Simulation summary

## ZnAs2 (P21/c)
HSE06+D3 results
calculated least direct gap: 0.97 eV
measured: band gap = 1.05 eV (monoclinic, exciton optical spectroscopy)

## rock-salt CaTe (Fm-3m)
r2SCANh results
calculated least direct gap: 3.63 eV

## Sr₄V₂O₄(Se₂O₅)(SeO₃)₄ (Fdd2)
HSE06 results
calculated least direct gap: 4.24 eV
measured: band gap = 2.66 eV (powder, UV-vis diffuse reflectance)

## SnNb2O6 (C2/c)
revPBE results
calculated least direct gap: 2.10 eV

## barium niobium oxide (Ba₅Nb₄O₁₅) (P3̄m1), structure from r2SCAN relaxation
G0W0@r2SCAN results
calculated least direct gap: 4.51 eV
measured: smallest direct gap = 3.9 eV (powder, diffuse reflectance)

## α-potassium nitrate (Pnma)
r2SCANh results
calculated least direct gap: 4.61 eV

## Li2MoO3(TeO3) (P21/c), on the r2SCAN structure
evGW0 results
calculated least direct gap: 5.65 eV

## hexagonal InGaO₃ (P6₃/mmc)
revPBE+D3 results
calculated least direct gap: 1.75 eV
measured: InGaO3 (β-Ga2O3 type, C2/m): band gap = 3.3 eV (approximate)

## K3SmGa3B12S12I (P6322), on the r2SCAN structure
DD-r2SCANH results
remark: 4f levels left out
calculated least direct gap: 4.31 eV
measured: optical gap = 2.35 eV (diffuse reflectance)

## CaV2O6 (C2/m), on the r2SCAN structure
mTASK results
calculated least direct gap: 3.86 eV

## CaSiN2 (Pbca)
HSE06+D3 results
calculated least direct gap: 4.94 eV
measured: optical gap = 4.16 eV (orthorhombic, approximate value, diffuse reflection spectrum)

## InP (indium phosphide), at the r2SCAN+rVV10 geometry
PBE0 results
calculated least direct gap: 2.01 eV
measured: band gap = 1.42 eV (zincblende, direct)